DFT results

Bi10Cu11Sb2S23 [Pm] was studied in r2SCAN, where its bulk elastic modulus equals 48 GPa.
Within r2SCAN, Ba4Zn4Ge19 [R3] is found to have a bulk elastic modulus of 59 GPa.
PdHf15O32 [C2] was studied in r2SCAN, where its bulk elastic modulus equals 188 GPa.
La4Ni13Br [R-3m] was studied in r2SCAN, where its bulk elastic modulus equals 61 GPa.
Within r2SCAN, K3AuO2 [P41212] is found to have a bulk elastic modulus of 31 GPa.
Sc2Sn3Br12 [P21/m] was studied in r2SCAN+rVV10, where its bulk elastic modulus equals 13 GPa.
Within r2SCAN, Zr15Ni16Sn16Sb [I-43m] is found to have a bulk elastic modulus of 130 GPa.
Nb2BN [Cmcm] was studied in r2SCAN, where its bulk elastic modulus equals 299 GPa.
SrNb3O6 [P6322] was studied in r2SCAN, where its bulk elastic modulus equals 130 GPa.
Within r2SCAN, Fe3NiPt2 [C2/m] is found to have a bulk elastic modulus of 203 GPa.
NaSr5Mn6O18 [P63] was studied in r2SCAN, where its bulk elastic modulus equals 135 GPa.
GaTi2VO8 [Cmce] was studied in r2SCAN+rVV10, where its bulk elastic modulus equals 200 GPa.
SnTaS2 [R-3m] was studied in r2SCAN+rVV10, where its bulk elastic modulus equals 61 GPa.
KZnAs [P4/nmm] was studied in r2SCAN, where its bulk elastic modulus equals 30 GPa.
As measured, CaS (Fm-3m) has a bulk modulus of 56.7 GPa (oldhamite, XRD under pressure). Within r2SCAN, oldhamite (CaS) is found to have a bulk elastic modulus of 61 GPa.
CaMg2Zr3N6 [Fddd] was studied in r2SCAN, where its bulk elastic modulus equals 189 GPa.
Within r2SCAN, TlIn2Ga2O6(AsO4) [R-3] is found to have a bulk elastic modulus of 153 GPa.
Within r2SCAN, Er8Os5Cu3 [P4/mmm] is found to have a bulk elastic modulus of 116 GPa.
Within r2SCAN, K2Zr6C3O6 [P-31m] is found to have a bulk elastic modulus of 113 GPa.
Within r2SCAN+rVV10, NaCaMgHfCo3Si3 [P4/nmm] is found to have a bulk elastic modulus of 45 GPa.
Within r2SCAN, BaPtSb [P63/mmc] is found to have a bulk elastic modulus of 64 GPa.
ordered Hf0.5Zr0.5Fe2Si [P4/mmm] was studied in r2SCAN, where its bulk elastic modulus equals 224 GPa.
Ca3La2Co6 [R-3m] was studied in PBEsol, where its bulk elastic modulus equals 54 GPa.
Within r2SCAN, Sc2ZrTaOs4 [P4/mmm] is found to have a bulk elastic modulus of 224 GPa.
In the lab, GeN2 (Pa-3) shows a bulk modulus of 284 GPa. pyrite-type GeN2 was studied in r2SCAN, where its bulk elastic modulus equals 274 GPa.
In the lab, As2Se3 (amorphous) shows a bulk modulus of 14 GPa. Within r2SCAN+D4, As2Se3 [C2/m] is found to have a bulk elastic modulus of 26 GPa.
Rh5Ge3 [Pbam] was studied in r2SCAN, where its bulk elastic modulus equals 183 GPa.
Within PBEsol, MgPt4Sn7 [I-42m] is found to have a bulk elastic modulus of 105 GPa.
Within r2SCAN, Ba5IrO8 [P-1] is found to have a bulk elastic modulus of 73 GPa.
RbSr2IO6 [R-3] was studied in r2SCAN, where its bulk elastic modulus equals 58 GPa.
ordered Bi2Se1.5S1.5 [Pmc21] was studied in r2SCAN+rVV10, where its bulk elastic modulus equals 36 GPa.
ordered AlSb0.5P0.5 [I-42d] was studied in r2SCAN+rVV10, where its bulk elastic modulus equals 73 GPa.